How well do first-principles methods describe Mn2(SO3)(OH)2 (Pnma)?

Volume. Calculations give 10.94 Å³/atom with r²SCAN+U. Experiment gives 10.96 Å³/atom (293 K, diffraction).